Computed values

Compound & Symmetry & Case & Theory & Remark & Result & experiment \\
\hline
TaZr4C5 & I4/mmm, #139 & - & MACE-MPA-0 (machine-learned potential) & - & atomic volume 12.7 A^3/atom & - \\
NaCl-type strontia & - & - & PBEsol & - & VRH shear modulus G 59.46 GPa; VRH-averaged elastic modulus E 147.3 GPa; c11 185.5 GPa; c12 47.95 GPa; c44 53.95 GPa & shear modulus 58.7 GPa (300 K, Hill average of single-crystal elastic constants), Young's modulus 143 GPa (cubic, polycrystal, 293 K), C11 160.1 GPa (rock salt, single crystal), C12 45 GPa (NaCl type, single crystal, 298 K), C44 59 GPa (cubic, single crystal, 300 K) \\
NbTaC2 & R-3m & - & PBEsol & - & D_calc 11.25 g/cm3; average distance from each atom to its closest neighbor 2.219 Å; unit-cell parameter a 3.143 Å; cell parameter along the c axis 15.41 Å; ⟨d⟩ from the Nb site to its 6 NNs 2.232 Å & - \\
ordered Sn0.2Si0.8C & P3m1, #156 & +4.5% strain applied along the [11-20] axis & PBEsol & without LO-TO splitting & ω_max(Γ) 901 cm⁻¹ & - \\
chalcopyrite MgSiN2 & I-42d & +3% uniaxial strain along [110] & GW (G0W0 from PBE) & - & calculated VBM–CBM gap 4.98 eV & unstrained MgSiN2 (Pna21): band gap 5.6 eV (X-ray emission and absorption) \\
C15 YIr2 & Fd-3m & -0.5% biaxial strain in the (001) plane & PBE & - & D(E) averaged from about 0.2 eV below to about 0.2 eV above EF 0.596 states/eV per atom & - \\
Sn4Ge7Si & P3m1 & - & PET-OMAD-S (machine-learned potential) & - & lowest zone-center optical phonon frequency (negative if imaginary) 19.92 cm⁻¹ & - \\
Ga2AlN3 & P3m1 & - & HSE06@PBE & - & calculated Eg^dir 3.688 eV & Ga2AlN3 (alloy, P63mc): band gap 4.09 eV (film, photoluminescence peak) \\
cubic strontium zirconium oxide & Pm-3m, #221 & - & LDA & - & Poisson's ratio from the Hill-averaged bulk and shear moduli 0.261; speed of sound (longitudinal, polycrystalline) 7.582 km/s; transverse sound velocity vt of the polycrystalline aggregate 4.313 km/s; Debye temperature from elastic constants 596.1 K & SrZrO3 (Pnma): Poisson's ratio 0.25 \\
CaK2C2O6 & R-3m, #166 & +4.5% strain applied along the [1-100] axis & PBEsol & - & average electron effective mass 0.85 m0 & - \\
tungsten disulphide (WS2) & P6_3/mmc, #194 & +1.5% strain applied along the [1-100] axis & GW (G0W0 from PBE) & - & calculated VBM–CBM gap 1.25 eV & unstrained WS2 (2H, P63/mmc): band gap 1.35 eV (single crystal, 300 K, indirect, optical absorption) \\
ordered Sn0.5Si0.5C & Pmm2, #25 & - & rev-vdW-DF2 & - & atomic volume 15.3 A^3/atom & - \\
Al2Ba & Fd-3m, #227 & - & PBEsol & - & D(E) averaged from about 0.2 eV below to about 0.2 eV above EF 0.552 states/eV per atom; VRH shear modulus G 33.70 GPa; VRH-averaged elastic modulus E 81.51 GPa; c11 90.47 GPa; c12 24.90 GPa; c44 34.32 GPa & - \\
Ta2Nb3TiC6 & Pm & -2.4% uniaxial strain along [010] & r2SCAN & - & atomic volume 10.9 A^3/atom & - \\
ordered Sn0.75Ge0.25O & Cm, #8 & under 4 GPa pressure & HSE06@PBE & - & calculated VBM–CBM gap 1.81 eV & - \\
stannous oxide (SnO) & Pmn2_1, #31 & (010)-plane biaxial strain: +2.4% & LDA & without LO-TO splitting & ω_max(Γ) 479 cm⁻¹ & - \\